DFT results

When RbIO3 (R3m) is measured, the density is 4.56 g/cm³. HSE06 hybrid DFT gives RbIO3 in Pmn21, no. 31 a density of 4.497 g/cm³, a mean distance to the nearest neighbour of 2.062 Å, a lattice constant a of 6.461 Å, a lattice constant b of 4.563 Å, a lattice constant c of 6.521 Å and a mean distance from the Rb site to its 12 nearest neighbours of 3.272 Å.
DFT (PBEsol) gives ZnTiF6 in C2/m, no. 12 a density of 3.354 g/cm³, a mean distance to the nearest neighbour of 1.887 Å, a lattice constant a of 9.326 Å, a lattice constant b of 5.487 Å, a β of the conventional cell of 125.3 ° and a mean distance from the Zn site to its 6 nearest neighbours of 2.015 Å.
r²SCAN+rVV10 predicts that W2MnSe4Te2 in P3m1, no. 156 (remark: not the ground state) has a density of 8.015 g/cm³, a mean distance to the nearest neighbour of 2.588 Å, a lattice constant a of 3.386 Å, a lattice constant c of 20.73 Å and a mean distance from the Mn site to its 6 nearest neighbours of 2.667 Å.
r2SCAN meta-GGA predicts that MgHg2O3 in Pmm2, no. 25 has a density of 8.564 g/cm³, a mean distance to the nearest neighbour of 2.059 Å, a lattice constant a of 3.430 Å, a lattice constant b of 10.80 Å, a lattice constant c of 4.958 Å and a mean distance from the Hg site to its 4 nearest neighbours of 2.268 Å.
HSE06 hybrid DFT predicts that Ag4TiTe3S in Cm, no. 8 has a density of 5.890 g/cm³, a mean distance to the nearest neighbour of 2.548 Å, a lattice constant a of 8.940 Å, a lattice constant b of 9.113 Å, a lattice constant c of 7.559 Å and a β of the conventional cell of 125.0 °.
r2SCAN meta-GGA predicts that Pt4NbV3 in I4/mmm, no. 139 has a density of 14.61 g/cm³, a mean distance to the nearest neighbour of 2.713 Å, a lattice constant a of 5.427 Å, a lattice constant c of 7.920 Å and a mean distance from the Pt site to its 12 nearest neighbours of 2.742 Å.
Experiment gives LiZnAs (F-43m) a density of 4.58 g/cm³ (zincblende) and a = 5.91 Å (C1). r2SCAN meta-GGA gives half-Heusler LiZnAs a density of 4.748 g/cm³, a mean distance to the nearest neighbour of 2.557 Å, a lattice constant a of 5.906 Å and a mean distance from Zn to its 4 nearest neighbours of 2.557 Å.
r2SCAN meta-GGA gives Ag2BiGaO4 in P-3m1, no. 164 a density of 7.862 g/cm³, a mean distance to the nearest neighbour of 2.109 Å, a lattice constant a of 3.242 Å, a lattice constant c of 12.96 Å and a mean distance from the Bi site to its 6 nearest neighbours of 2.335 Å.
DFT (PBEsol) gives Hg2Zn2Se3Te in C2, no. 5 a density of 6.978 g/cm³, a mean distance to the nearest neighbour of 2.520 Å, a lattice constant a of 13.24 Å, a lattice constant b of 5.998 Å, a lattice constant c of 6.005 Å and a β of the conventional cell of 116.5 °.
DFT (PBEsol) gives Si3Se4 in Pbam, no. 55 a density of 4.695 g/cm³, a mean distance to the nearest neighbour of 2.548 Å, a lattice constant a of 7.525 Å, a lattice constant b of 10.43 Å, a lattice constant c of 3.608 Å and a mean distance from the Si site to its first shell of neighbours of 2.691 Å.
When BaAuSn3 (I4mm) is measured, a = 4.997, c = 11.111 Å (293 K, diffraction). r2SCAN meta-GGA predicts that BaAuSn3 in I4mm, no. 107 has a density of 8.016 g/cm³, a mean distance to the nearest neighbour of 2.962 Å, a lattice constant a of 5.060 Å, a lattice constant c of 11.17 Å and a mean distance from the Sn site to its first shell of neighbours of 2.932 Å.
HSE06 hybrid DFT predicts that Rb2ZrF6 in Fm-3m, no. 225 has a density of 3.438 g/cm³, a mean distance to the nearest neighbour of 2.268 Å, a lattice constant a of 8.991 Å and a mean distance from the F site to its first shell of neighbours of 2.005 Å.
r2SCAN meta-GGA predicts that MnNi5 in Cmmm has a density of 8.800 g/cm³, a mean distance to the nearest neighbour of 2.464 Å, a lattice constant a of 3.524 Å, a lattice constant b of 10.58 Å, a lattice constant c of 3.527 Å and a mean distance from the Ni site to its 12 nearest neighbours of 2.491 Å.
r2SCAN meta-GGA gives Ba2Y2Ag2S4TeSe in Amm2, no. 38 a density of 5.110 g/cm³, a mean distance to the nearest neighbour of 2.717 Å, a lattice constant a of 10.89 Å, a lattice constant b of 4.172 Å, a lattice constant c of 14.35 Å and a mean distance from Se to its 6 nearest neighbours of 2.940 Å.
r2SCAN meta-GGA gives TiNb2 in P63/mmc, no. 194 a density of 7.252 g/cm³, a mean distance to the nearest neighbour of 2.677 Å, a lattice constant a of 4.805 Å, a lattice constant c of 5.353 Å, a mean distance from Ti to its 11 nearest neighbours of 2.923 Å and a mean distance from Nb to its 11 nearest neighbours of 2.965 Å.
r2SCAN meta-GGA predicts that ordered Hf0.25Zr0.75O2 in P1, no. 1 has a density of 7.088 g/cm³, a mean distance to the nearest neighbour of 2.066 Å, a lattice constant a of 5.062 Å, a lattice constant b of 5.089 Å, a lattice constant c of 5.276 Å and a mean distance from Hf to its 7 nearest neighbours of 2.150 Å.
r2SCAN meta-GGA predicts that AuGaTeSe in I212121, no. 24 has a density of 7.188 g/cm³, a mean distance to the nearest neighbour of 2.557 Å, a lattice constant a of 6.071 Å, a lattice constant b of 6.170 Å, a lattice constant c of 11.68 Å and a mean distance from Te to its 4 nearest neighbours of 2.656 Å.
r2SCAN meta-GGA gives MgPt2Si in I4/mmm, no. 139 a density of 12.62 g/cm³, a mean distance to the nearest neighbour of 2.697 Å, a lattice constant a of 4.031 Å, a lattice constant c of 7.170 Å and a mean distance from the Si site to its 12 nearest neighbours of 2.748 Å.
r2SCAN meta-GGA predicts that Sr3La3AlGa2Si3 in C2, no. 5 has a density of 4.546 g/cm³, a mean distance to the nearest neighbour of 2.908 Å, a lattice constant a of 9.581 Å, a lattice constant b of 11.55 Å, a lattice constant c of 6.284 Å and a β of the conventional cell of 102.3 °.
r2SCAN meta-GGA gives Y2TiNbSi2 in P-4m2, no. 115 a density of 5.013 g/cm³, a mean distance to the nearest neighbour of 2.794 Å, a lattice constant a of 4.004 Å, a lattice constant c of 7.742 Å and a mean distance from the Ti site to its 8 nearest neighbours of 2.771 Å.
r2SCAN meta-GGA gives BaSrCdAs2 in Cmc21, no. 36 a density of 5.280 g/cm³, a mean distance to the nearest neighbour of 2.930 Å, a lattice constant a of 4.547 Å, a lattice constant b of 17.65 Å, a lattice constant c of 7.635 Å and a mean distance from the Cd site to its 4 nearest neighbours of 2.795 Å.
DFT (PBEsol) gives Cd2AgZn in Pm a density of 9.251 g/cm³, a mean distance to the nearest neighbour of 2.749 Å, a lattice constant a of 2.951 Å, a lattice constant b of 4.510 Å, a lattice constant c of 5.542 Å and a β of the conventional cell of 104.3 °.
r2SCAN meta-GGA gives RaCaBr4 in C2/m, no. 12 a density of 4.553 g/cm³, a mean distance to the nearest neighbour of 3.125 Å and a mean distance from Ca to its 8 nearest neighbours of 3.162 Å.
r2SCAN meta-GGA predicts that Hf3Ti6CN2 in C2/m, no. 12 has a density of 7.923 g/cm³, a mean distance to the nearest neighbour of 2.118 Å, a lattice constant a of 7.655 Å, a lattice constant b of 8.543 Å, a lattice constant c of 5.540 Å and a β of the conventional cell of 93.38 °.
r2SCAN meta-GGA predicts that WMoN in P4/nmm, no. 129 has a density of 13.62 g/cm³, a mean distance to the nearest neighbour of 2.147 Å, a lattice constant a of 3.031 Å, a lattice constant c of 7.798 Å and a mean distance from the W site to its 5 nearest neighbours of 2.184 Å.
r2SCAN meta-GGA gives PtCo2Cu3 in P-6m2, no. 187 a density of 11.35 g/cm³, a mean distance to the nearest neighbour of 2.544 Å, a lattice constant a of 2.582 Å, a lattice constant c of 12.76 Å and a mean distance from the Co site to its 12 nearest neighbours of 2.563 Å.
r2SCAN meta-GGA gives ScNbO4 in Cmc21, no. 36 a density of 4.408 g/cm³, a mean distance to the nearest neighbour of 1.933 Å, a lattice constant a of 3.689 Å, a lattice constant b of 15.84 Å, a lattice constant c of 5.205 Å and a mean distance from the Sc site to its 9 nearest neighbours of 2.490 Å.
In experiments on AgGaSe2 (chalcopyrite, I-42d), the density is 5.84 g/cm³ (X-ray). HSE06 hybrid DFT gives AgGaSe2 in P-4m2, no. 115 a density of 5.572 g/cm³, a mean distance to the nearest neighbour of 2.492 Å, a lattice constant a of 3.963 Å, a lattice constant c of 6.366 Å and a mean distance from the Ga site to its 4 nearest neighbours of 2.438 Å.
r2SCAN meta-GGA predicts that Ag2POF5 in Imm2, no. 44 has a density of 4.160 g/cm³, a mean distance to the nearest neighbour of 1.757 Å, a lattice constant a of 5.948 Å, a lattice constant b of 7.834 Å, a lattice constant c of 6.129 Å and a mean distance from the P site to its 6 nearest neighbours of 1.647 Å.
When unstrained Li (Im-3m) is measured, the density is 0.534 g/cm³ (at STP). r2SCAN meta-GGA predicts that bcc Li (+1.2% uniaxial strain along [001]) has a density of 0.549 g/cm³, a mean distance to the nearest neighbour of 3.010 Å, a shortest distance from Li to its first shell of neighbours of 3.010 Å, a longest distance from Li to its first shell of neighbours of 3.010 Å and a mean transverse strain of -0.652 %.
r2SCAN meta-GGA gives InGa2Al2P5 in Imm2, no. 44 a density of 3.611 g/cm³, a mean distance to the nearest neighbour of 2.379 Å, a lattice constant a of 3.919 Å, a lattice constant b of 19.64 Å, a lattice constant c of 5.535 Å and a mean distance from the P site to its 4 nearest neighbours of 2.403 Å.
r2SCAN meta-GGA gives Ba2AuIn3 in Cm, no. 8 a density of 7.258 g/cm³, a mean distance to the nearest neighbour of 3.126 Å, a lattice constant a of 11.93 Å, a lattice constant b of 5.061 Å, a lattice constant c of 8.395 Å and a β of the conventional cell of 132.5 °.